DFT results

With PBE0, we obtain for inverse spinel NiFe2O4 (Imma) an E_f of -1.7 eV/atom. Experimentally, NiFe2O4 (Fd-3m) has a formation enthalpy of -1081.1 kJ/mol, or -1.6007 eV/atom.
With HSEsol, we obtain for C14 HfMn₂ (No. 194) an E_f of 0.0 eV/atom. In experiments on HfMn2 (P63/mmc), the formation enthalpy is -61 kJ/mol (give or take 0.021, by direct synthesis calorimetry).
With B3LYP, we obtain for niobium tin carbide MAX phase an E_f of -0.4 eV/atom.
Calculations on antimony telluroiodide (No. 12) with HSE06 yield an E_f of -0.3 eV/atom. Experimentally, it has a formation enthalpy of -55.9 kJ/mol (at 298 K, by electromotive force measurements).
Calculations on α-strontium metatantalate with HSE06 yield an E_f of -3.1 eV/atom.
With PBE, we obtain for wurtzite-stannite Li₂CdGeS₄ an E_f of -0.9 eV/atom.
With BEEF-vdW, we obtain for spinel cadmium ferrite (No. 227) an E_f of -1.2 eV/atom. As measured, it has a formation enthalpy of -1065 kJ/mol (298 K).
With vdW-DF-cx, we obtain for Cs₂MgGe₃Se₈ (No. 19) an E_f of -0.7 eV/atom.
With r2SCAN, corrected for spin-orbit coupling, we obtain for Heusler Ru2HfSn (Fm-3m) an E_f of -0.7 eV/atom.
Calculations on spinel MnV₂O₄ with PBE yield an E_f of -2.0 eV/atom.
Calculations on B2 ScAl (No. 221) with BEEF-vdW, with its ensemble's spread yield an E_f of -0.5 eV/atom.
Calculations on stibnite antimony trisulfide with MACE-MPA-0 (a learned potential that was trained on PBE), at its own relaxed structure and not DFT's yield an E_f of -0.3 eV/atom. In the lab, Sb2S3 (Pnma) shows a formation enthalpy of -36 kcal/mol (298 K).
Calculations on cubic SrTiO3 (Pm-3m) with optB88-vdW yield an E_f of -3.5 eV/atom. When it is measured, the formation enthalpy is -1671 kJ/mol (298 K, Kubaschewski's thermochemical tables).
With rVV10, we obtain for Li₂PbGeS₄ (No. 121) an E_f of -0.9 eV/atom.
Calculations on ErBiW₂O₉ (No. 62) with SCAN yield an E_f of -2.5 eV/atom.
With HSEsol, we obtain for CsBi₃Se₅ (No. 62) an E_f of -0.6 eV/atom.
With PBE0, we obtain for L12 PdCu₃ (No. 221) an E_f of -0.2 eV/atom.
Calculations on LuAu₂ (No. 139) with PBE0 yield an E_f of -0.9 eV/atom.
Calculations on gadolinium hexaboride (No. 221) with PBE yield an E_f of -0.5 eV/atom.
With r2SCAN, we obtain for La2O2Te (I4/mmm) an E_f of -3.3 eV/atom.
With B3LYP, we obtain for half-Heusler GdPdBi an E_f of -1.1 eV/atom.
Calculations on PtHg (P4/mmm) with r2SCAN+D3 yield an E_f of 0.0 eV/atom.
With LAK, we obtain for 1T-nickel ditelluride an E_f of -0.1 eV/atom. Experiment gives it a formation enthalpy of -21 kcal/mol (298 K).
With PBEsol, we obtain for B2 TiRu (Pm-3m) an E_f of -0.8 eV/atom. When it is measured, the formation enthalpy is -154 kJ/mol (calorimetry).